| Formula | Space group | System | Functional | Remark | Result | measured |
|---|---|---|---|---|---|---|
| Li12Mn4SO11 | Amm2, #38 | - | DFT-PBEsol | not the ground state | E_f -1.75 eV/atom | - |
| Cd3SeTe2 | P3m1, #156 | at a pressure of 4.5 GPa | HSE06@PBE | - | calculated minimum direct energy gap 1.192 eV | - |
| barium dicarbide | P6/mmm, #191 | - | PET-MAD-S 1.6 (machine-learned potential) | - | volume 12.4 Å^3/atom | - |
| ordered AlP0.25As0.75 | Amm2, #38 | biaxial ε_∥ = +0.75%, (001) plane | DFT-PBEsol | - | volume 22.4 Å^3/atom | - |
| ordered Ga0.5Al0.5P | R3m, #160 | biaxial ε_∥ = +2.4%, (0001) plane | DFT-PBE | - | volume 21.9 Å^3/atom | - |
| In4P3As | Cm | +1% biaxial strain in the (001) plane | DFT-PBEsol | doubtful: the gap is so narrow that the bands may be inverted | hole effective mass m_h* harmonically averaged over directions 0.072 m_0 | - |
| AlB3N4 | Imm2, #44 | at a pressure of 6 GPa | DFT (LDA) | doubtful | hole effective mass m_h* harmonically averaged over directions 1.105 m_0 | - |
| dhcp copper | - | uniaxial strain ∥ [11-20]: +1.5% | DFT (LDA) | - | unit cell dimension a 2.483 Å; lattice parameter c 8.102 Å; theoretical density 9.646 g/cc; mean nearest-neighbour distance 2.482 Å; smallest first-neighbour distance of copper 2.482 Å; largest Cu–ligand distance in the first coordination shell 2.526 Å | unstrained Cu (Fm-3m): density 8.93 g/cm³ (wire) |
| B2 AuCd | - | biaxial ε_∥ = +2.4%, (001) plane | PET-MAD-S 1.6 (machine-learned potential) | - | lowest zone-center optical phonon frequency (negative if imaginary) 103.1 1/cm | - |
| Sc2In | P63/mmc, #194 | biaxial ε_∥ = +0.5%, (11-20) plane | DFT-PBEsol | - | unit cell dimension a 5.006 Å; lattice parameter c 6.232 Å; theoretical density 5.049 g/cc; mean nearest-neighbour distance 2.960 Å; smallest first-neighbour distance of scandium 2.881 Å; largest Sc–ligand distance in the first coordination shell 3.296 Å | unstrained Sc2In (P63/mmc): a = 5.05, c = 6.3 Å (powder) |
| antifluorite dilithium sulfide | - | biaxial ε_∥ = +3.6%, (110) plane | DFT (LDA) | - | static dielectric constant κ 7.9 | - |
| ordered InP0.5As0.25Sb0.25 | P-4m2, #115 | - | DFT-PBEsol | - | E_f -0.14 eV/atom | - |
| Sr2ZrSnO6 | P4/mmm, #123 | at a pressure of 9 GPa | DFT-PBE | - | unit cell dimension a 4.080 Å; lattice parameter c 8.099 Å; theoretical density 5.925 g/cc; mean nearest-neighbour distance 2.192 Å; smallest first-neighbour distance of tin 2.004 Å; largest Sn–ligand distance in the first coordination shell 2.040 Å | - |
| LuCuNiGe2 | P4/nmm, #129 | - | DFT-PBE | - | E_f -0.49 eV/atom | - |
| Pb2CdCl6 | I4/mmm, #139 | - | DFT-PBE | - | theoretical density 4.828 g/cc; mean nearest-neighbour distance 2.753 Å; unit cell dimension a 5.447 Å; lattice parameter c 17.14 Å; mean Cd-site bond distance (CN = 6) 2.672 Å | - |
| KLaSn2O6 | Cmmm, #65 | lattice fixed to that of KLaTi2O6 | DFT-PBEsol | - | K_0 279 GPa | - |
| ordered Sn0.5Si0.5O2 | Cmmm, #65 | - | DFT-PBE | - | theoretical density 5.719 g/cc; mean nearest-neighbour distance 1.853 Å; unit cell dimension a 6.326 Å; cell parameter along the b axis 6.503 Å; lattice parameter c 2.976 Å; mean Sn-site bond distance (CN = 6) 2.057 Å | - |
| Rb2Se3 | Cmc21, #36 | uniaxial strain ∥ [010]: -1.5% | vdW-DF-C09 | - | calculated minimum direct energy gap 0.698 eV | - |
| alpha-quartz silicon(IV) oxide | P3221, #154 | - | Tersoff (force field) | - | K_0 72 GPa | bulk modulus 36.5 GPa (quartz) |
| W2IrPt | Pmm2, #25 | - | DFT-PBE | without LO-TO splitting | highest phonon wavenumber at q = 0 (without LO–TO splitting) 184 1/cm | - |
| RbNi2F5 | Imma, #74 | - | PBE+U | - | unit cell dimension a 6.274 Å; cell parameter along the b axis 7.429 Å; lattice parameter c 10.57 Å | - |
| ordered Mg0.375Zn0.625O | Pm, #6 | Pm site ordering, fraction of unlike pairs = 42% | rigid-ion Morse (force field) | - | volume 11.8 Å^3/atom | - |
| Sn2Si7C | P1 | -2.4% biaxial strain in the (001) plane | DFT-r2SCAN | - | calculated E_g 0.00 eV | - |
| HfNb4N5 | Immm, #71 | at a pressure of 4 GPa | r²SCAN+rVV10 | - | calculated E_g 0.00 eV | - |